Simulation summary

Compound, Space group, System, Functional, Remark, Result, experimental value
SnSi3Ge4, R3m, -2.25% biaxial strain in the (0001) plane, PBE, -, volume 23 A^3/atom, -
trigonal Te, P3121, "+2% biaxial strain in the (0001) plane, other dimensions held", r2SCAN+D4, -, strain energy per atom 2.538 meV atom⁻¹; direction-averaged in-plane stress σip (positive for tension) 0.587 GPa, -
GeSiCSn, Pmm2, -, PBEsol, -, volume 18 A^3/atom, -
Cu₂EuGeS₄, P3₁21, -, PBE+U, -, volume 21 A^3/atom, -
Ruddlesden–Popper Mn₂Ca₃O₇, Cmc2₁, "uniaxial strain ∥ [001]: +3%, transverse dimensions constant", PBEsol, -, maximum site-projected spin moment 2.658 Bohr magnetons; strain energy per atom 6.275 meV atom⁻¹; uniaxial stress (tension positive) 6.449 GPa, -
HfZrCrN3, Imm2, -, PBEsol, doubtful, lattice parameter a 3.038 angstrom; b-axis lattice constant 3.537 angstrom; lattice constant c 11.90 angstrom; crystal density 9.443 g/cc; average distance from each atom to its closest neighbor 1.981 angstrom; shortest Cr–X distance (X in the first shell) 1.769 angstrom, -
NbNaS₂, P6₃/mmc, "+3% (101̄0) biaxial strain, out-of-plane dimension fixed", PET-OMAD-S (machine-learned potential), without LO-TO splitting, ω_max(Γ) 378 cm^-1, -
Zn₃Hg₂S₄Se, R3m, -, WC, doubtful: it includes the strain energy of another functional's geometry, E_f -0.5 eV/atom, -
Al₆Cu₃IrRu₄, Amm2, "(001) biaxial strain, ε = +1.5%", r²SCAN, -, DOS within ~0.4 eV of EF 0.468 states/eV per atom; strain energy per atom 6.671 meV atom⁻¹; direction-averaged in-plane stress σip (positive for tension) 5.309 GPa, -
ordered ZrSe₁.₅S₀.₅, Cm, "+1% (100) biaxial strain, out-of-plane dimension fixed", LDA, -, strain energy per atom 2.239 meV atom⁻¹; direction-averaged in-plane stress σip (positive for tension) 1.522 GPa, -
TiVO4, P-421m, -, MACE-MPA-0 (machine-learned potential), without LO-TO splitting, ω_max(Γ) 717 cm^-1, -
fluorite-type Sn₂Pt, -, -, PBEsol, -, volume 22 A^3/atom, volume 22.19 Å³/atom (diffraction)
Zn₇S₂Se₅, R3m, [0001] axis strained uniaxially by +2.25%, PBE, -, strain energy per atom 3.196 meV atom⁻¹; uniaxial stress (tension positive) 2.165 GPa, -
HgCdAsBr, R3m, "uniaxial strain ∥ [0001]: -3.6%, transverse dimensions constant", PET-OMat-S+D3(BJ) (machine-learned potential), -, strain energy per atom 6.094 meV atom⁻¹; uniaxial stress (tension positive) -1.763 GPa, -
Ca₂N, R3̄m, -, PBE+D3(BJ), -, volume 23 A^3/atom, "volume 24.02 Å³/atom (298 K, diffraction)"
CuAu-I-type GaAs₀.₅Sb₀.₅, -, [001] axis strained uniaxially by -0.5%, PW91, -, strain energy per atom 0.137 meV atom⁻¹; uniaxial stress (tension positive) -0.318 GPa, -